Calculated properties

BN (boron nitride) in F-43m, cubic, -3% biaxial strain in the (001) plane by DFT-PBEsol -> Voigt–Reuss–Hill shear modulus 418.4 GPa, VRH-averaged elastic modulus E 961.4 GPa, strain energy Es 31.46 meV atom⁻¹, average in-plane stress (tensile positive) -29.84 GPa, Poisson's ratio (Hill) 0.149 [observed: unstrained BN (cubic (c-BN), F-43m): shear modulus = 405 GPa; unstrained BN (cubic, F-43m): Young's modulus = 850 GPa (polycrystal, bulk, 100 nm indent depth, nanoindentation), Poisson's ratio = 0.12]
TiTaW2 in P4/mmm, tetragonal by PET-OMat-S (machine-learned potential) -> Voigt–Reuss–Hill shear modulus 37.22 GPa, VRH-averaged elastic modulus E 105.3 GPa, elastic stiffness coefficient c11 255.3 GPa, elastic stiffness coefficient c12 179.3 GPa, elastic stiffness coefficient c13 179.0 GPa, elastic stiffness coefficient c33 259.7 GPa
Al3PAs2 in P3m1, trigonal by GFN1-xTB (tight binding) -> Voigt–Reuss–Hill shear modulus 31.05 GPa, VRH-averaged elastic modulus E 80.88 GPa, elastic stiffness coefficient c11 117.8 GPa, elastic stiffness coefficient c12 47.85 GPa, elastic stiffness coefficient c13 39.34 GPa, elastic stiffness coefficient c33 126.0 GPa
beta-gallium nitride by PET-OMAD-S (machine-learned potential) -> Voigt–Reuss–Hill shear modulus 100.0 GPa, VRH-averaged elastic modulus E 253.0 GPa, elastic stiffness coefficient c11 260.4 GPa, elastic stiffness coefficient c12 138.8 GPa, elastic stiffness coefficient c44 139.6 GPa, Poisson's ratio (Hill) 0.265 [observed: C11 = 285 GPa (4.7 K, picosecond acoustics); GaN (F-43m): Young's modulus = 293 GPa (film, Berkovich nanoindentation), C12 = 149 GPa (film, 515 nm, 295 K, surface Brillouin scattering), C44 = 157.7 GPa (film, 515 nm, 295 K, surface Brillouin scattering); GaN (P63mc): shear modulus = 120 GPa (isotropic average), Poisson's ratio = 0.255 (isotropic average of measured elastic constants)]
Ta2ZrC3 in I4/mmm, tetragonal by PET-OMAD-S (machine-learned potential) -> Voigt–Reuss–Hill shear modulus 156.7 GPa, VRH-averaged elastic modulus E 395.2 GPa, elastic stiffness coefficient c11 471.2 GPa, elastic stiffness coefficient c12 243.3 GPa, elastic stiffness coefficient c13 105.0 GPa, elastic stiffness coefficient c33 626.7 GPa
AlBN2 in R3m, rhombohedral by DFT-PBEsol -> Voigt–Reuss–Hill shear modulus 141.3 GPa, VRH-averaged elastic modulus E 357.3 GPa, elastic stiffness coefficient c11 432.9 GPa, elastic stiffness coefficient c12 174.3 GPa, elastic stiffness coefficient c13 100.8 GPa
L21 YAg2In by PET-OMAD-S (machine-learned potential) -> Voigt–Reuss–Hill shear modulus 25.76 GPa, VRH-averaged elastic modulus E 69.97 GPa, elastic stiffness coefficient c11 98.43 GPa, elastic stiffness coefficient c12 74.11 GPa, elastic stiffness coefficient c44 42.34 GPa, Poisson's ratio (Hill) 0.358
B2 AlIr in Pm-3m by DFT-PBEsol -> Voigt–Reuss–Hill shear modulus 101.2 GPa, VRH-averaged elastic modulus E 267.4 GPa, elastic stiffness coefficient c11 333.3 GPa, elastic stiffness coefficient c12 207.6 GPa, elastic stiffness coefficient c44 139.2 GPa, Poisson's ratio (Hill) 0.321
Au2S (gold(I) sulfide) in Pn-3m, cubic by DFT-PBEsol -> Voigt–Reuss–Hill shear modulus 3.24 GPa, VRH-averaged elastic modulus E 9.58 GPa, elastic stiffness coefficient c11 85.13 GPa, elastic stiffness coefficient c12 79.83 GPa, elastic stiffness coefficient c44 3.70 GPa
NaLiNb2O6 in R3 by PET-OMAD-S (machine-learned potential) -> Voigt–Reuss–Hill shear modulus 37.47 GPa, VRH-averaged elastic modulus E 97.22 GPa, Γ-point frequency of the computational cell's topmost phonon branch 764.6 1/cm, alloy formation enthalpy from the R-3 parent compounds LiNbO3 and NaNbO3 9.637 meV atom⁻¹, Poisson's ratio (Hill) 0.297, longitudinal wave speed cL in a polycrystal 5.476 km/s
In2AlN2As in I-4m2, tetragonal by PET-OMAD-S (machine-learned potential) -> Voigt–Reuss–Hill shear modulus 28.22 GPa, VRH-averaged elastic modulus E 78.06 GPa, elastic stiffness coefficient c11 149.6 GPa, elastic stiffness coefficient c12 95.39 GPa, elastic stiffness coefficient c13 97.05 GPa, elastic stiffness coefficient c33 126.5 GPa
rocksalt barium selenide, at 1.5 GPa by PET-OMAD-S (machine-learned potential) -> Voigt–Reuss–Hill shear modulus 21.35 GPa, VRH-averaged elastic modulus E 55.01 GPa, elastic stiffness coefficient c11 104.7 GPa, elastic stiffness coefficient c12 12.72 GPa, elastic stiffness coefficient c44 12.04 GPa, Poisson's ratio (Hill) 0.289
HfAl3B8 in P6/mmm, hexagonal by PET-OMAD-S (machine-learned potential) -> Voigt–Reuss–Hill shear modulus 116.9 GPa, VRH-averaged elastic modulus E 291.6 GPa, elastic stiffness coefficient c11 495.6 GPa, elastic stiffness coefficient c12 122.4 GPa, elastic stiffness coefficient c13 32.83 GPa, elastic stiffness coefficient c33 393.4 GPa
CuScO2 in R-3m, on the lattice of CuGaO2 by DFT (LDA) -> Voigt–Reuss–Hill shear modulus 33.85 GPa, VRH-averaged elastic modulus E 97.04 GPa, elastic stiffness coefficient c11 317.4 GPa, elastic stiffness coefficient c12 149.7 GPa, elastic stiffness coefficient c13 189.9 GPa
Ta2AsP in P-6m2 by PET-MAD-S 1.6 (machine-learned potential) -> Voigt–Reuss–Hill shear modulus 105.1 GPa, VRH-averaged elastic modulus E 259.9 GPa, elastic stiffness coefficient c11 240.8 GPa, elastic stiffness coefficient c12 92.62 GPa, elastic stiffness coefficient c13 123.8 GPa, elastic stiffness coefficient c33 351.0 GPa
Na2O in Fm-3m, at 5 GPa by DFT-PBEsol -> Voigt–Reuss–Hill shear modulus 37.98 GPa, VRH-averaged elastic modulus E 96.49 GPa, elastic stiffness coefficient c11 132.1 GPa, elastic stiffness coefficient c12 39.06 GPa, elastic stiffness coefficient c44 33.16 GPa
RuMoCSi in P3m1, trigonal by MACE-MPA-0 (machine-learned potential) -> Voigt–Reuss–Hill shear modulus 84.50 GPa, VRH-averaged elastic modulus E 224.1 GPa, elastic stiffness coefficient c11 342.5 GPa, elastic stiffness coefficient c12 149.5 GPa, elastic stiffness coefficient c13 146.6 GPa, elastic stiffness coefficient c33 359.3 GPa
InGaN2 in R-3m, rhombohedral, +3% uniaxial strain along [0001] by DFT-PBEsol -> Voigt–Reuss–Hill shear modulus 85.98 GPa, VRH-averaged elastic modulus E 223.1 GPa, elastic stiffness coefficient c11 321.8 GPa, elastic stiffness coefficient c12 163.4 GPa, elastic stiffness coefficient c13 71.06 GPa
sphalerite zinc telluride, at 4.5 GPa by PET-OMAD-S (machine-learned potential) -> Voigt–Reuss–Hill shear modulus 22.88 GPa, VRH-averaged elastic modulus E 61.92 GPa, elastic stiffness coefficient c11 88.36 GPa, elastic stiffness coefficient c12 61.11 GPa, elastic stiffness coefficient c44 32.38 GPa, Poisson's ratio (Hill) 0.353 [observed: ZnTe (B3, F-43m) at ambient pressure: C11 = 71.1 GPa (single crystal, 295 K); ZnTe (F-43m): Young's modulus = 61 GPa (literature aggregate value); ZnTe (F-43m) at ambient pressure: shear modulus = 23.4 GPa, C44 = 31.2 GPa (300 K), Poisson's ratio = 0.3; ZnTe (zincblende, F-43m) at ambient pressure: C12 = 40.8 GPa (298 K)]
dolomite (CaMgC2O6), at 4 GPa by DFT-PBEsol -> Voigt–Reuss–Hill shear modulus 49.19 GPa, VRH-averaged elastic modulus E 129.2 GPa, elastic stiffness coefficient c11 235.1 GPa, elastic stiffness coefficient c12 88.62 GPa, elastic stiffness coefficient c13 79.47 GPa [observed: CaMgC2O6 (R-3) at ambient pressure: C11 = 204.1 GPa (Brillouin scattering); CaMgC2O6 (dolomite, R-3) at ambient pressure: shear modulus = 45 GPa (isotropic polycrystal average), Young's modulus = 116.6 GPa, C12 = 71 GPa (298 K), C13 = 57.4 GPa (298 K)]
Ti2Ag in I4/mmm, tetragonal by PET-OMAD-S (machine-learned potential) -> Voigt–Reuss–Hill shear modulus 31.68 GPa, VRH-averaged elastic modulus E 86.30 GPa, elastic stiffness coefficient c11 165.1 GPa, elastic stiffness coefficient c12 40.50 GPa, elastic stiffness coefficient c13 99.55 GPa, elastic stiffness coefficient c33 141.7 GPa
GaAlN2 in P4/mmm, tetragonal, +1.2% biaxial strain in the (001) plane by DFT-PBEsol -> Voigt–Reuss–Hill shear modulus 176.8 GPa, VRH-averaged elastic modulus E 423.8 GPa, elastic stiffness coefficient c11 497.6 GPa, elastic stiffness coefficient c12 8.52 GPa, elastic stiffness coefficient c13 170.6 GPa
NaLi3H4 in Pm-3m, cubic by DFT-PBEsol -> Voigt–Reuss–Hill shear modulus 33.66 GPa, VRH-averaged elastic modulus E 75.12 GPa, Γ-point frequency of the computational cell's topmost phonon branch 1143 1/cm, alloy formation enthalpy from the Fm-3m parent compounds LiH and NaH 57.83 meV atom⁻¹, Poisson's ratio (Hill) 0.116, longitudinal wave speed cL in a polycrystal 8.647 km/s
RuOs3Al4 in Im-3m, cubic by PET-OMAD-S (machine-learned potential) -> Voigt–Reuss–Hill shear modulus 108.4 GPa, VRH-averaged elastic modulus E 280.6 GPa, Γ-point frequency of the computational cell's topmost phonon branch 364.6 1/cm, alloy formation enthalpy from the Pm-3m parent compounds OsAl and RuAl 1.416 meV atom⁻¹, Poisson's ratio (Hill) 0.295, longitudinal wave speed cL in a polycrystal 5.542 km/s
ZrNi2Si2 in Fmmm, orthorhombic by PET-OMAD-S (machine-learned potential) -> Voigt–Reuss–Hill shear modulus 67.17 GPa, VRH-averaged elastic modulus E 177.8 GPa, Poisson's ratio (Hill) 0.323, longitudinal wave speed cL in a polycrystal 6.264 km/s, transverse acoustic velocity vT in polycrystalline form 3.202 km/s, Debye temperature from elastic constants 449.4 K
B1 cesium chloride by revTPSS -> Voigt–Reuss–Hill shear modulus 6.11 GPa, VRH-averaged elastic modulus E 15.70 GPa, elastic stiffness coefficient c11 27.18 GPa, elastic stiffness coefficient c12 4.68 GPa, elastic stiffness coefficient c44 3.96 GPa [observed: CsCl (Pm-3m): Young's modulus = 25 GPa; CsCl (cubic, Pm-3m): shear modulus = 10 GPa (polycrystal, 293 K)]
antifluorite lithium sulfide by PET-OMAD-S (machine-learned potential) -> Voigt–Reuss–Hill shear modulus 31.25 GPa, VRH-averaged elastic modulus E 73.42 GPa, elastic stiffness coefficient c11 78.80 GPa, elastic stiffness coefficient c12 17.05 GPa, elastic stiffness coefficient c44 31.50 GPa, Γ-point frequency of the computational cell's topmost phonon branch 496.3 1/cm
Zn2STe in P3m1, trigonal, -2% biaxial strain in the (0001) plane by DFT-PBEsol -> Voigt–Reuss–Hill shear modulus 27.22 GPa, VRH-averaged elastic modulus E 72.09 GPa, elastic stiffness coefficient c11 108.3 GPa, elastic stiffness coefficient c12 51.37 GPa, elastic stiffness coefficient c13 40.71 GPa, elastic stiffness coefficient c33 132.7 GPa
Ta2TiB6 in R-3m, rhombohedral by PET-OMAD-S (machine-learned potential) -> Voigt–Reuss–Hill shear modulus 214.5 GPa, VRH-averaged elastic modulus E 501.4 GPa, Γ-point frequency of the computational cell's topmost phonon branch 843.0 1/cm, alloy formation enthalpy from the P6/mmm parent compounds TiB2 and TaB2 -29.08 meV atom⁻¹, Poisson's ratio (Hill) 0.169, longitudinal wave speed cL in a polycrystal 7.356 km/s
NaCl-type barium telluride, at 3 GPa by DFT-PBEsol -> Voigt–Reuss–Hill shear modulus 20.14 GPa, VRH-averaged elastic modulus E 52.57 GPa, elastic stiffness coefficient c11 112.5 GPa, elastic stiffness coefficient c12 11.24 GPa, elastic stiffness coefficient c44 9.63 GPa
rock-salt CsF in Fm-3m, at 2 GPa by PET-OMAD-S (machine-learned potential) -> Voigt–Reuss–Hill shear modulus 12.25 GPa, VRH-averaged elastic modulus E 32.92 GPa, elastic stiffness coefficient c11 68.66 GPa, elastic stiffness coefficient c12 18.21 GPa, elastic stiffness coefficient c44 7.21 GPa, Poisson's ratio (Hill) 0.343 [observed: CsF (Fm-3m) at ambient pressure: C11 = 50.8 GPa (300 K), Poisson's ratio = 0.318 (Voigt-Reuss-Hill average of Haussühl's measured elastic constants); CsF (NaCl structure, Fm-3m) at ambient pressure: shear modulus = 9.61 GPa (polycrystal, 298 K, Voigt-Reuss-Hill average of single-crystal constants, from single-crystal elastic constants), Young's modulus = 25.41 GPa (polycrystal, 298 K, Voigt-Reuss-Hill average of single-crystal constants, from single-crystal elastic constants), C12 = 13.8 GPa; CsF (rocksalt, Fm-3m) at ambient pressure: C44 = 7.58 GPa]
cubic boron arsenide by DFT (LDA) -> Voigt–Reuss–Hill shear modulus 132.1 GPa, VRH-averaged elastic modulus E 305.0 GPa, elastic stiffness coefficient c11 287.2 GPa, elastic stiffness coefficient c12 76.94 GPa, elastic stiffness coefficient c44 153.9 GPa, Γ-point frequency of the computational cell's topmost phonon branch 739.3 1/cm [observed: shear modulus = 128 GPa (zincblende, single crystal, averaged), Young's modulus = 388 GPa (cubic, single crystal), C11 = 285 GPa (zinc blende, single crystal, surface acoustic waves and picosecond ultrasonics), C12 = 79.5 GPa (cubic, single crystal, 298 K), C44 = 149 GPa (zinc blende, single crystal, 300 K, picosecond ultrasonics with literature bulk modulus)]